{"compound": "zinc-blende GeC", "space_group": "No. 216", "system": "+1% (001) biaxial strain", "method": "GFN1-xTB (tight binding)", "volume [Å³/atom]": 12.6}
{"compound": "InNbCGe", "space_group": "R3m", "method": "PET-MAD-S 1.6 (machine-learned potential)", "remark": "doubtful: it relaxed to a cell whose proportions differ from the given one's by over 8%; without LO-TO splitting", "highest zone-center phonon [cm-1]": 562}
{"compound": "monoclinic HfMoO₅", "space_group": "No. 8", "system": "Cm configuration, 71% heteroatomic pairs", "method": "HSE06", "remark": "doubtful: it includes the strain energy of another functional's geometry", "energy relative to the Pm order [meV/atom]": -52.80}
{"compound": "orthorhombic Pb₂BiNbO₆", "space_group": "No. 25", "method": "r²SCAN+rVV10", "longest distance from Pb to its first shell of neighbours [Å]": 2.807}
{"compound": "MoS2", "system": "sheet", "method": "RPBE", "electron affinity [eV]": 4.22}
{"compound": "ilmenite-type MnTiO₃", "system": "-1% strain applied along the [0001] axis", "method": "PBEsol", "electron effective mass [m_e]": 2.26}
{"compound": "gamma-InSe", "method": "CHGNet 0.3.0+D3(BJ) (machine-learned potential)", "volume [Å³/atom]": 29.1}
{"compound": "hexagonal Dy₂Co₃Cu₉Si₇", "space_group": "No. 174", "method": "PBE", "lattice constant a [Å]": 9.307, "lattice constant c [Å]": 3.799}
{"compound": "orthorhombic TiSiO₄", "space_group": "No. 65", "system": "-1.5% (001) biaxial strain", "method": "LDA", "longest distance from Si to its first shell of neighbours [Å]": 1.801, "strain normal to the (001) plane [%]": 0.944}
{"compound": "trigonal NbSSe", "space_group": "No. 164", "method": "PBE+D3(BJ)", "volume [Å³/atom]": 19.9}
{"compound": "Cd2Nb2O7", "space_group": "Fd-3m", "expt.": "volume = 12.67 Å³/atom (diffraction)", "method": "MACE-MPA-0 (machine-learned potential)", "volume [Å³/atom]": 13.4}
{"compound": "double perovskite Ba₂FeMoO₆", "expt.": "ordered moment = 4.1 μB (for Fe, give or take 0.1, at 10 K, by neutron diffraction, on a powder)", "method": "LDA+U", "density of states within about 0.2 eV of the Fermi level [states/eV per atom]": 0.175, "spin polarisation near the Fermi level [%]": -98.60, "largest spin moment on one atom [μB]": 3.964}